Computed values

Ba2CaWO6 (I4/m), neutral Ba vacancy, 40-atom cell
functional: PBE
M_tot per cell: 2.002 μB
maximum local spin moment: 0.117 μB

ordered Ta0.5Nb0.5C (P-6m2, no. 187), (11-20) surface plane, film 5.5 angstroms in thickness
functional: LDA
avg. NN distance rNN: 2.061 Å
slab thickness d between the centres of the outermost atoms: 4.095 Å
minimum interatomic distance: 2.016 Å

GeSc2SeTe3 (Imm2, no. 44), (010) surface plane, film 8.6 angstroms in thickness
functional: LDA
surface energy σ: 0.46 J m⁻²

TiTaSi2 (Immm, no. 71), (100) surface plane, film 8.9 angstroms in thickness
functional: PBEsol
remark: doubtful
average DOS within approximately ±0.2 eV of the Fermi level: 0.719 states/eV per atom

NiAl7 (P-1, no. 2), neutral point defect Al_Ni, 32-site supercell, μ_Ni at the Ni-rich limit
functional: MACE-MPA-0 (machine-learned potential)
E_f: 0.97 eV

ZrO2 (P42/nmc), (100) surface, 9.0 Å film
functional: PBE
conduction band minimum below the vacuum level: 2.02 eV
experiment: ZrO2 (phase not stated): electron affinity = 2.5 eV

CdIn (P4/nmm, no. 129), (110) surface plane, film 6.7 angstroms in thickness
functional: PW91
work function Φ: 3.85 eV

MoGeSi (I4mm, no. 107), neutral point defect V_Si, 27-site supercell, all Δμ = 0 relative to the elemental phases
functional: PBEsol
E_f: 2.63 eV

SnPtSe4 (P2/m, no. 10), 2D sheet, 1 monolayer
functional: rev-vdW-DF2
ionization potential (IP): 5.63 eV

hcp Tc, (10-10) surface plane, film 4.7 angstroms in thickness
functional: vdW-DF
surface energy σ: 2.53 J m⁻²

TaMoSe4 (P-6m2, no. 187), point defect Fe_Ta, 1 of 4 replaced
functional: LDA
remark: doubtful: it includes the strain energy of another functional's geometry
energy of substitution: 1.14 eV

LiNbO3-type GaFeO3 (R3c, no. 161)
functional: PBE
remark: not the ground state
calculated band gap: 0.29 eV
experiment: GaFeO3 (rhombohedral, R3c): band gap = 2.26 eV (film, nanostructure, UV-vis absorption)

WS2 (P6_3/mmc, no. 194), 2D sheet, 5 monolayers
functional: PBE+D3(BJ)
avg. NN distance rNN: 2.408 Å
height difference Δz between the highest and lowest atoms: 27.47 Å
mean interlayer distance: 6.080 Å

zinc-blende AlP (F-43m, no. 216), (110) surface plane, film 9.7 angstroms in thickness
functional: PBE
remark: doubtful: it includes the strain energy of another functional's geometry
surface energy σ: 0.91 J m⁻²

TaSiC2 (P6_3mc, no. 186)
functional: r2SCAN
remark: doubtful: it includes the strain energy of another functional's geometry
formation energy: -0.01 eV atom⁻¹

MgZn2O3 (Cm, no. 8), neutral point defect V_Mg (site 1 of 2), 36-atom supercell
functional: PBEsol+D3
M_tot per cell: 2 μB
maximum local spin moment: 0.323 μB

Tl2O, 2D sheet
functional: r2SCANh+D4
calculated largest gap near EF: 1.757 eV
calculated gap between the highest occupied and lowest unoccupied levels: 1.757 eV

WMoGeSi3 (Amm2, no. 38), (010) surface plane, film 9.1 angstroms in thickness
functional: SevenNet-l3i5 (machine-learned potential)
surface energy σ: 1.51 J m⁻²

Bi3SbSe3Te3 (Pm)
functional: PET-MAD-S 1.6+D3(BJ) (machine-learned potential)
remark: without LO-TO splitting
highest optical phonon frequency at Γ: 181 1/cm

Al5GaSb6 (Cm, no. 8), (010) surface plane, film 19.8 angstroms in thickness
functional: HSE06@PBE
conduction band minimum below the vacuum level: 3.82 eV

MgO, (001)-oriented film, thickness ~8 Å, Cd replacing the outermost Mg atoms
functional: LDA
conduction band minimum below the vacuum level: 3.04 eV

W3Mo2Ge4Si6 (I4mm, no. 107), point defect As_Ge (site 1 of 4), 12.5% As doping
functional: PBE
a: 3.273 Å
c-axis length: 40.33 Å
average distance from the dopant site to its 10 nearest neighbors: 2.742 Å
relative variation of the volume per atom: 0.309 %

RuB2 (Pmmn, no. 59), (100) surface plane, film 7.1 angstroms in thickness
functional: PBEsol
work function Φ: 4.98 eV

ordered PbS0.2Se0.8 (I4/mmm, no. 139), (110) surface plane, film 9.1 angstroms in thickness
functional: PBEsol
avg. NN distance rNN: 2.948 Å
slab thickness d between the centres of the outermost atoms: 6.017 Å
minimum interatomic distance: 2.821 Å